Calculated properties

Calculations on thiospinel CuV₂S₄ with LAK yield a cell volume per atom of 17.9 Å³ per atom.
With r2SCAN, at 300 K with vibrations, we obtain for θ-copper dialuminide (I4/mcm) a cell volume per atom of 14.6 Å³ per atom. In the lab, it shows a volume of 14.96 Å³/atom (diffraction).
Calculations on chromia (R-3c) with HSE06+D3 yield a cell volume per atom of 9.4 Å³ per atom. Experiment gives it a volume of 9.64 Å³/atom (diffraction).
Calculations on potassium tungstate (C2/m) with LAK yield a cell volume per atom of 18.0 Å³ per atom. In the lab, it shows a volume of 18.36 Å³/atom (diffraction).